{"compound": "BaCaZnSb₂", "space_group": "Cmc2₁, no. 36", "method": "SevenNet-0 (machine-learned potential)", "volume [Å³/atom]": 32.2}
{"compound": "GaSb₃Se₄Te₂", "space_group": "R3m, no. 160", "system": "+0.8% isotropic strain within the (0001) plane", "method": "optB88-vdW", "volume [Å³/atom]": 29.0}
{"compound": "MgRuIrSn", "space_group": "Imm2, no. 44", "method": "r²SCAN", "volume [Å³/atom]": 15.5}
{"compound": "Al6N2P3As", "space_group": "P3m1", "method": "r²SCAN", "volume [Å³/atom]": 17.2}
{"compound": "ZrTiPbS₂", "space_group": "Cmcm, no. 63", "method": "HSE12s", "volume [Å³/atom]": 20.6}
{"compound": "CoNi₂Cu₃Zn₃Al₃", "space_group": "Cmm2, no. 35", "method": "GGA-PBEsol", "volume [Å³/atom]": 12.0}
{"compound": "Ti₂WMoS₂Se₆", "space_group": "Pmm2, no. 25", "system": "+1% isotropic strain within the (010) plane", "method": "rVV10", "volume [Å³/atom]": 21.5}
{"compound": "TaNiGe", "space_group": "P6̄2m, no. 189", "method": "LDA", "volume [Å³/atom]": 13.7}
{"compound": "Na₂MnSnS₄", "space_group": "I4̄, no. 82", "method": "HSE", "remark": "doubtful: it relaxed to a cell whose proportions differ from the given one's by over 8%", "volume [Å³/atom]": 26.0}
{"compound": "silicon phosphide (SiP)", "space_group": "R3̄m, no. 166", "system": "P = 4.5 GPa", "method": "LDA", "volume [Å³/atom]": 17.9, "expt.": "SiP (Cmc21) at ambient pressure: volume 20.64 Å³/atom (293 K, diffraction)"}
{"compound": "L12 NiPt₃", "method": "MACE-MPA-0 (machine-learned potential)", "volume [Å³/atom]": 14.6}
{"compound": "HgZn₄Se₄Te", "space_group": "Imm2, no. 44", "method": "r²SCAN", "volume [Å³/atom]": 25.1}
{"compound": "In₃AlP₃As", "space_group": "Cm, no. 8", "method": "r²SCAN", "volume [Å³/atom]": 24.9}
{"compound": "AlBiO₃", "space_group": "C2/m, no. 12", "system": "+2% isotropic strain within the (001) plane", "method": "HSE", "volume [Å³/atom]": 12.5}
{"compound": "BeCd₄Se₂Te₃", "space_group": "Cm, no. 8", "method": "r²SCAN+rVV10", "volume [Å³/atom]": 29.3}
{"compound": "indium monotelluride (InTe)", "space_group": "R3̄m, no. 166", "system": "-2.4% isotropic strain within the (0001) plane", "method": "PET-OMAD-S+D3(BJ) (machine-learned potential)", "volume [Å³/atom]": 31.8, "expt.": "unstrained InTe (Fm-3m): volume 29.22 Å³/atom (diffraction)"}
{"compound": "CsLiSnF₆", "space_group": "P312, no. 149", "method": "r²SCAN", "volume [Å³/atom]": 18.2}
{"compound": "InAlPSb", "space_group": "R3m, no. 160", "system": "uniaxial strain ε = +2.4% along [11̄00]", "method": "SOGGA", "volume [Å³/atom]": 27.1}
{"compound": "ZrCoZn", "space_group": "Cmcm, no. 63", "system": "uniaxial strain ε = -1.6% along [001]", "method": "LDA", "volume [Å³/atom]": 14.4}
{"compound": "CaMg₂Ga₄", "space_group": "I4/mmm, no. 139", "method": "GGA-PBEsol", "volume [Å³/atom]": 19.7}
{"compound": "TaGa₂Al₃", "space_group": "P4̄m2, no. 115", "method": "HISS", "volume [Å³/atom]": 16.7}
{"compound": "rhombohedral perovskite lanthanum aluminate", "system": "-3% isotropic strain within the (0001) plane", "method": "SG4", "volume [Å³/atom]": 10.3, "expt.": "unstrained LaAlO3 (R-3c): volume 10.85 Å³/atom (diffraction)"}
{"compound": "2H-silicon carbide", "space_group": "P6₃mc, no. 186", "system": "uniaxial strain ε = -0.8% along [11̄00]", "method": "r²SCAN", "volume [Å³/atom]": 10.3, "expt.": "unstrained SiC (P63mc): volume 10.34 Å³/atom (diffraction)"}
{"compound": "In₃GaNP₂As", "space_group": "Pm, no. 6", "method": "GGA-PBEsol", "volume [Å³/atom]": 21.7}